First-principles data

compound  space group  case  method  remark  result  lab value
Mg4SnTe5  Immm  -  DFT-PBEsol  -  volume per atom 27.0 Å3/atom  -
Tl2AsBi  I-42d  -  r²SCAN+SOC  doubtful: it includes the strain energy of another functional's geometry  E_form 0.10 eV atom⁻¹  -
CdSbS2Br  C2/m  -  DFT (LDA)  -  volume per atom 23.1 Å3/atom  volume 24.56 Å³/atom (293 K, diffraction)
8H-SiC  -  -  DFT-PBEsol  -  volume per atom 10.3 Å3/atom  volume 10.34 Å³/atom (8-layer polytype, diffraction)
AlYSn2  I4/mmm  -  HISS  -  calculated band gap 0.00 eV  -
MgCdSSe  P63mc  -  SCAN  -  CBM effective mass 0.18 mₑ  -
CaZn2Ga2  Fmmm  -  DFT-PBEsol  -  DOS within ~0.4 eV of E_F 0.344 states/eV per atom; highest phonon frequency at q = 0 for the cell used in the calculation 243.8 cm-1  -
VSbO5  P4/nmm  -  PET-OMat-S+D3(BJ) (machine-learned potential)  -  incompressibility 56 GPa  -
MnFe2Pd3  P4/mmm  on the lattice of MnFe2Co3  vdW-DF-C09  -  calculated band gap 0.00 eV  -
Ru2CoAl4  R-3m  uniaxial [11-20] strain of -1%  SOGGA  -  DOS within ~0.2 eV of E_F 0.508 states/eV per atom; E_strain 0.930 meV/atom; uniaxial stress σ (positive in tension) -1.997 GPa  -
Sc6SiGeC2  Fm-3m  -  hybrid DFT (HSE06)  -  volume per atom 17.3 Å3/atom  -
Pb5CdSe3Te3  P3m1  -  DFT-PBEsol  doubtful  ε_s 134.2  -
Ag2Pb2S3  C2/m  -  MGGAC  -  m_h* (harmonic average over directions) 0.582 mₑ  -
Ag2ZnF4  I-4  -  DFT (LDA)  -  E_form -1.38 eV atom⁻¹  -
NbV3Fe4Sb4  P-43m  -  PET-OMat-S (machine-learned potential)  -  E_form -0.23 eV atom⁻¹  -
LiAuMoO4  I-4  -  BEEF-vdW  -  lowest ω_opt(Γ) (< 0 if imaginary) -62.30 cm-1  -